r²SCAN run on YbSi (Cmcm) finished: lattice constant a = 4.492 Å, lattice constant b = 10.54 Å, lattice constant c = 3.869 Å, density = 7.294 g/cm³, mean distance to the nearest neighbour = 2.738 Å, shortest distance from Si to its first shell of neighbours = 2.425 Å [experiment: a = 4.19, c = 3.77 Å (on the paper's own axes), density = 8.169 g/cm³ (X-ray)]
PBE run on tetragonal Ni2BaAs2 finished: lattice constant a = 4.158 Å, lattice constant c = 11.86 Å, density = 6.554 g/cm³, mean distance to the nearest neighbour = 2.587 Å, shortest distance from As to its first shell of neighbours = 2.367 Å, longest distance from As to its first shell of neighbours = 2.367 Å [experiment: a = 4.147, c = 11.619 Å (ThCr2Si2-type tetragonal, 300 K)]